Cs₂H₂FCl₃ [Fmm2, orthorhombic], [100] axis strained uniaxially by +2.4% | M06-SX | calculated band gap 6.05 eV
BaPbPtO₃ [C2/m, monoclinic] | r2SCAN+rVV10 | volume 16.6 Å³ per atom
Hf₃CN₂ [Immm, orthorhombic] | BEEF-vdW | formation energy -1.51 eV per atom
PdAu4Sn [C2/m] | HSE06 | formation energy -0.16 eV per atom
WTi₃N₄ [P3m1, trigonal] | r2SCAN | volume 12.0 Å³ per atom
A15 V3Ge [Pm-3n], -1.5% uniaxial strain along [001] | HSE12s | calculated band gap 0.00 eV [measured: unstrained V3Ge (A15, Pm-3n): band gap 0 eV (a metal, no gap)]
Mg₃VO₄ [P2/c, monoclinic] | r2SCAN (remark: without LO-TO splitting) | highest zone-center phonon frequency 595 cm⁻¹
Co₂RhNi₃Sc₆ [Immm, orthorhombic] | PBEsol | volume 15.2 Å³ per atom
TiSb₂Rh₉ [P3̄m1, trigonal] | r2SCAN | density 11.44 g/cm³ | mean distance to the nearest neighbour 2.714 Å | lattice constant a 5.504 Å | lattice constant c 6.738 Å | mean distance from the Sb site to its 12 nearest neighbours 2.761 Å
CaRhGe3 [I4mm] | rSCAN | density of states within about 0.2 eV of the Fermi level 0.337 states/eV per atom
Sn₃N₄ [R3̄m, rhombohedral] | r2SCAN | volume 13.1 Å³ per atom
MnIrCoPb [F-43m], at 12 GPa | HSE06 | density of states within about 0.2 eV of the Fermi level 0.307 states/eV per atom | spin polarisation near the Fermi level 8.82 % | largest spin moment on one atom 4.072 μB
BeInAlSe₄ [I4̄, tetragonal] | PBEsol | hole mass (harmonic mean over directions) 0.347 m_e | shear modulus (Hill average) 25.22 GPa | Young's modulus (Hill average) 63.66 GPa | elastic constant C11 65.09 GPa | elastic constant C12 30.65 GPa
GaB₄P₄Sb [Imm2, orthorhombic] | PET-MAD-S 1.6 (machine-learned potential) | lowest optical phonon at the zone centre (negative if imaginary) 105.8 cm⁻¹
ZnAlAsS [R3m, rhombohedral] | PBEsol | elastic Debye temperature 368.1 K
Ag4AuSn [C2] | r2SCAN | density of states within about 0.2 eV of the Fermi level 0.242 states/eV per atom
Cr5Ru3 [P4/mmm] | PBEsol | formation energy 0.14 eV per atom
ordered Mg₀.₂Hg₀.₈Se₀.₄Te₀.₆ [I4̄m2, tetragonal] | HISS | calculated band gap 0.57 eV
ordered CsAgSe₀.₅Te₀.₅ [P4mm, tetragonal], in the Cs₂Na₂SeTe lattice | PBEsol (remark: doubtful) | mean electronic relative permittivity 6.799 | long-wavelength refractive index (mean over directions) 2.607
MgGa3O [Pm-3m] | PBEsol | volume 17.3 Å³ per atom
epsilon-Mn₄N | HISS | volume 13.8 Å³ per atom [measured: volume 11.57 Å³/atom (diffraction)]
ZrSn₂S₅Se [P3m1, trigonal] | RPA@r2SCAN (remark: doubtful: it includes the strain energy of another functional's geometry) | formation energy -0.94 eV per atom
Ga₂AlN₂P [Imm2, orthorhombic], biaxially strained by +2.4% in the (001) plane | r2SCAN | volume 14.0 Å³ per atom
Si₂S [Cmcm, orthorhombic], under 2 GPa pressure | HSE06 | calculated smallest direct gap 0.540 eV
1T-PdTe₂ | r2SCAN+rVV10 (remark: without LO-TO splitting) | highest zone-center phonon frequency 182 cm⁻¹
Ta5Al [Cmmm] | rev-vdW-DF2 | density of states within about 0.2 eV of the Fermi level 0.951 states/eV per atom
TiNbO4 [Cmmm] | r2SCAN | calculated band gap 0.00 eV
CdHgZn3Te5 [R3m] | PBEsol | calculated band gap 0.37 eV
Hf₅TiS₆ [P6̄2m, hexagonal], biaxially strained by +1% in the (0001) plane | PBEsol (remark: without LO-TO splitting) | highest zone-center phonon frequency 361 cm⁻¹
CaRh2InSi [I4mm], at 5 GPa | PET-MAD-S 1.6 (machine-learned potential) (remark: without LO-TO splitting) | highest zone-center phonon frequency 400 cm⁻¹
W₂Ir₃Zn [P4/mmm, tetragonal] | r2SCAN | resistivity times mean free path, ρλ (along c) 12.37 10⁻¹⁶ Ω m²
HfMnCu₃Zn [R3m, rhombohedral] | PBEsol (remark: not the ground state) | calculated band gap 0.00 eV